copper bromide (CuBr3) (R-3m, no. 166) by HSE06 → calculated bandgap 0.47 eV
C24H12Cl4N4O2S8 (P-1), at 2 GPa by HSE06+D3(BJ) → calculated bandgap 0.00 eV
TiWS3Se (P3m1, no. 156), using the NbWS3Se cell parameters by rVV10 → C33 47.35 GPa, C44 6.58 GPa, Poisson's ratio (Voigt–Reuss–Hill average) 0.282
Rb2Sc2Sb2S (I4/mmm, no. 139) by OFR2 → density of states within about 0.2 eV of the Fermi energy 0.219 states/eV per atom
C4H10Cl2N6O4Zn (P2_1/c, no. 14), P = 4 GPa by BEEF-vdW → average volume per atom 9.5 A^3/atom; vs observed: C4H10Cl2N6O4Zn (P21/c) at ambient pressure: volume 10.23 Å³/atom (diffraction)
BaSrLaTaO6 (Cm, no. 8) by HSE06 → cell parameter a 10.34 Å, b lattice parameter 6.035 Å, c lattice constant 6.076 Å, mass per unit volume 6.822 g/cc, mean nearest-neighbor separation 2.154 Å, angle between the a and c axes of the conventional cell 124.7 °
Sc2OS2 (P4/nmm, no. 129), +3.6% biaxial strain parallel to (001), zero out-of-plane strain by HSEsol → calculated lowest direct bandgap 1.039 eV
C12H30I4N2 (C2/m), at 6 GPa by PBEsol → ε(0) 6.4
Bi8O8Te3S (P4/mmm, no. 123) by PBEsol → average volume per atom 19.3 A^3/atom
niobium fluoride (NbF5) (P4/n, no. 85), P = 4.5 GPa by vdW-DF (remark: doubtful) → hole effective mass mh* harmonically averaged over directions 6.206 m_0
C20H16Br2 (P-1, no. 2), +1.5% biaxial strain parallel to (001), zero out-of-plane strain by HISS (remark: doubtful) → hole effective mass mh* harmonically averaged over directions 5.986 m_0
YIn5AlN7 (R3m) by GW (G₀W₀@PBEsol) → calculated lowest direct bandgap 1.191 eV
scandium rhodium germanide (ScRhGe) (P-62m, no. 189), -1.6% [11-20] uniaxial strain by SevenNet-l3i5 (machine-learned potential) → average volume per atom 16.7 A^3/atom
intermetallic InBi (P2/m, no. 10), P2/m ordering, 42% unlike pairs by MS0 → density of states within about 0.4 eV of the Fermi energy 0.495 states/eV per atom
L12 TiAl3 (Pm-3m), -3% uniaxial strain along [110], other dimensions held by PBEsol → density of states within about 0.2 eV of the Fermi energy 0.577 states/eV per atom, mean Fermi velocity ⟨vF⟩ 5.185 10⁵ m/s, total energy per atom referenced to zero strain 10.71 meV per atom, uniaxial stress (tension positive) -7.670 GPa
Zn4Mg3Se3Te4 (R3m, no. 160) by r2SCAN → formation energy per atom -0.84 eV atom⁻¹